## L12 Ni3Mn in Pm-3m
LAK results
mean atomic volume: 11.9 A^3/atom
measured: volume = 11.60 Å³/atom (diffraction)

## La1 Re1 Si2 in Cmcm
DFT-HSE06 results
mean atomic volume: 19.3 A^3/atom

## Mg5InSi in P4/mmm
DFT-PBEsol results
mean atomic volume: 21.9 A^3/atom

## Al1 Zr2 in I4/mcm
DFT-PBEsol results
mean atomic volume: 20.4 A^3/atom

## Ge1 Ni1 Sr1 Zn2 in Cmcm
DFT (LDA) results
mean atomic volume: 17.5 A^3/atom

## Pt1 S3 Se3 Ti2 in P3m1
r2SCAN+D3(BJ) results
mean atomic volume: 20.6 A^3/atom

## O2 Si1 in P21/c, -1.5% biaxial strain in the (100) plane
DFT-PBEsol results
mean atomic volume: 14.7 A^3/atom
measured: unstrained O2 Si1 (P3221): volume = 12.56 Å³/atom (diffraction)

## ordered In0.75Al0.25Sb0.5As0.5 in Pmm2
DFT-r2SCAN results
mean atomic volume: 30.2 A^3/atom

## ordered PbSe0.5S0.25Te0.25 in Cm, +1% uniaxial strain along [001]
HISS+SOC results
mean atomic volume: 29.9 A^3/atom

## Ru2CuAl3 in Amm2
r2SCAN+D3(BJ)-ATM results
mean atomic volume: 13.4 A^3/atom

## Ag5 Pt1 in Pmmm
r2SCAN+rVV10 results
mean atomic volume: 16.5 A^3/atom

## Mg2ZnCdSe4 in Cm, +3% biaxial strain in the (010) plane
PET-OMAD-S+D3(BJ) (machine-learned potential) results
mean atomic volume: 25.6 A^3/atom

## SrNi2Al in R-3m
SCAN+rVV10 results
mean atomic volume: 19.3 A^3/atom

## Ba1 Cu2 O2 in I41/amd, at 3 GPa
WC results
mean atomic volume: 15.4 A^3/atom
measured: Ba1 Cu2 O2 (I41/amd) at ambient pressure: volume = 16.48 Å³/atom (diffraction)

## Al4 As3 B2 N3 in P3m1
optB88-vdW results
mean atomic volume: 14.4 A^3/atom

## As1 Te2 in C2/m
DFT (LDA) results
mean atomic volume: 27.7 A^3/atom

## Co4 Mg1 Zr1 in F-43m
EAM (force field) results
mean atomic volume: 14.1 A^3/atom

## C6 Si5 Ti1 in P3m1
DFT-r2SCAN results
mean atomic volume: 10.8 A^3/atom

## F6 Lu1 Rh1 in R-3
B3LYP+SOC results
mean atomic volume: 16.9 A^3/atom

## LaHf2Zn3In6 in C2/m
MACE-MPA-0 (machine-learned potential) results
mean atomic volume: 21.9 A^3/atom

## CaCl2-type PtO2, -3% uniaxial strain along [001]
WC results
mean atomic volume: 10.5 A^3/atom

## Nb2Ni3RhAl6 in I4mm, at 10 GPa
DFT-HSE06 results
mean atomic volume: 12.9 A^3/atom

## Ga3AlP4 in Pm
DFT-r2SCAN results
mean atomic volume: 20.3 A^3/atom

## C1 N2 Nb1 Ti2 in Imm2
PET-OMAD-S (machine-learned potential) results
mean atomic volume: 9.9 A^3/atom